Computed values

Crystal & Space group & Case & Theory & Remark & Result & experiment \\
\hline
tetragonal Zr3Ru2Pt & P4/mmm & +3% biaxial strain in the (001) plane, other dimensions held & DFT (PBEsol) & - & density of states N(E) averaged over approximately E_F ± 0.2 eV 0.755 states/eV per atom; strain energy 38.20 meV/atom; ⟨σ_∥⟩ (tension positive) 10.88 GPa & - \\
rhombohedral CaSiBr6 & R-3 & - & DFT (PBEsol) & doubtful & m_e* 2.05 m_0 & - \\
Co4Ni & Immm & +1.6% biaxial strain in the (100) plane & PBEsol+DMFT & - & largest paramagnetic-state d-shell local moment at long times 0.976 μB; largest equal-time local magnetic moment of any d shell 1.674 μB; mass enhancement m*/m 2.517 & - \\
orthorhombic Ba2HfZrF12 & C222 & - & r2SCAN meta-GGA & doubtful & directional harmonic mean hole mass ⟨1/m_h*⟩⁻¹ 1.879 m_0 & - \\
orthorhombic MnFe3Co3 & Fmm2 & +2.4% uniaxial strain along [010], other dimensions held & DFT (PBEsol) & - & magnetic moment per atom 2.01 μ_B/atom & - \\
monoclinic TiMnTe4 & C2/m & +1.6% biaxial strain in the (100) plane & HSE06 hybrid DFT & - & magnetic moment per atom 0.55 μ_B/atom & - \\
rhombohedral Ca4CdSn2 & R-3m & at 6 GPa & r2SCAN meta-GGA & - & calculated electronic band gap 0.00 eV & - \\
orthorhombic W2IrAg & Pmm2 & at 4 GPa & HSE06 hybrid DFT & - & calculated electronic band gap 0.00 eV & - \\
V2MoTiN4 & P-6m2 & on the lattice of V2MoCrN4 & vdW-DF3-opt1 & - & calculated electronic band gap 0.00 eV & - \\
hexagonal VPd3 & P6_3/mmc & - & DFT (PBEsol) & - & enthalpy of formation -0.26 eV/atom & - \\
tetragonal Ba2CaReO6 & I4/m & - & DFT (PBEsol) & doubtful: the cell's symmetry or starting geometry may have kept it from a lower structure & cell parameter a 5.878 angstrom; unit cell dimension c 8.314 angstrom; mean distance to the closest neighbouring atom 2.145 angstrom & a = 5.902, c = 8.383 Å (20 K, powder X-ray diffraction) \\
Nb5Si3 & I4/mcm & - & r2SCAN meta-GGA & - & V/N 16.1 Å³/atom & volume = 16.03 Å³/atom (diffraction) \\
monoclinic V2CrRh5 & Cm & - & DFT (PBEsol) & - & density of states N(E) averaged over approximately E_F ± 0.4 eV 0.974 states/eV per atom; maximum spin magnetic moment on a single atom 0.364 μB; energy per atom referenced to the Amm2-ordered phase with 100% unlike pairs 20.87 meV/atom & - \\
hexagonal WNi7 & P-6m2 & - & EAM (force field) & - & softest optical mode frequency at q = 0 (negative if unstable) 68.17 1/cm & - \\
orthorhombic Fe3Pt2PdNi6 & Pmm2 & at 5 GPa & r2SCAN meta-GGA & - & magnetic moment per atom 1.26 μ_B/atom & - \\
orthorhombic Cu4Hg2SnGeSe8 & Amm2 & +2.25% shear strain between [010] and [100] & r2SCAN meta-GGA & - & strain energy 0.452 meV/atom; shear component of the stress tensor 0.295 GPa & - \\